First-principles data

PBE+D3(BJ) gives 4H-tin disulfide (biaxially strained by -1.6% in the (0001) plane) a calculated energy band gap of 1.21 eV. In experiments on unstrained SnS2 (4-layer polytype, P63mc), the band gap is 2.22 eV (optical absorption).